Compound  Space group  Functional  Average volume per atom [Å3/atom]  experimental value
HgVO3  P-1  r²SCAN+rVV10  14.0  -
AgFe₂V₃O₁₂ (silver iron vanadium oxide)  #2  r²SCAN+U  13.5  -
Lu₂BeO₄ (lutetium beryllium oxide)  #62  r2SCAN meta-GGA  12.3  -
Co2Si  Pnma  r²SCAN+rVV10  10.4  volume 10.89 Å³/atom (diffraction)
KNaNb2O6  Pm  r2SCAN meta-GGA  12.7  -
Tl₂Se₃ (thallium selenide)  #15  optB86b-vdW  27.6  -
CsNaGa2H8  R-3  r2SCAN meta-GGA  16.7  -
CaHfO₃ (calcium hafnium oxide)  #63  r2SCAN meta-GGA  12.4  -
HoCo₂Si₂ (holmium cobalt silicide)  #139  r²SCAN+rVV10  14.1  -
La₄Cu₅Sb₈ (lanthanum copper antimonide)  #99  r2SCAN meta-GGA  24.2  -
FeGeSbO6  P42nm  r²SCAN+U  10.5  -
Y₄N₃ (yttrium nitride)  #166  r2SCAN meta-GGA  17.4  -
intermetallic Ti₄Re₃Al  #47  r2SCAN meta-GGA  15.2  -
TiNb₅C₅ (titanium niobium carbide)  #12  r2SCAN meta-GGA  11.9  -
Mg3HgTe4  R3m  r²SCAN+rVV10  33.9  -
Rb₂TcCl₆ (rubidium technetium chloride)  #225  r²SCAN+rVV10  26.7  -
GaAlO₃ (gallium aluminum oxide)  #33  r2SCAN meta-GGA  9.6  -
NaBiTe₂ (sodium bismuth telluride)  #166  r²SCAN+rVV10  32.3  -
Sr2AgIn3  Cm  r2SCAN meta-GGA  28.7  -
delafossite CuGaO₂  #166  r²SCAN+rVV10  10.8  volume 11.32 Å³/atom (diffraction)
intermetallic La₄Sn₃  #220  HSE06 hybrid DFT  34.0  -
Ta₅B₆ (tantalum boride)  #65  r2SCAN meta-GGA  10.6  volume 10.61 Å³/atom (diffraction)
TlGeF₃  #1  r2SCAN meta-GGA  20.7  -
Sc₂Ge₂O₇  #227  r²SCAN0  9.9  -
intermetallic Sc₅Pd₂  #66  r2SCAN meta-GGA  20.8  -
NbMoS₄ (niobium molybdenum sulfide)  #187  rev-vdW-DF2  18.3  -
Ba₂Sb (barium antimonide)  #225  r²SCAN+rVV10  46.0  -
rock-salt SrTe  -  r2SCAN meta-GGA  37.7  -
HfO2  P42/nmc  r2SCAN meta-GGA  11.1  HfO2 (P21/c): volume 11.53 Å³/atom (diffraction)
AlSiCN  #156  HSE06 hybrid DFT  10.3  -
Ca₂In₂Te₅ (calcium indium telluride)  #164  rev-vdW-DF2  35.6  -
orthorhombic SrSnO₃  #62  r²SCAN+rVV10  13.1  volume 13.13 Å³/atom (diffraction)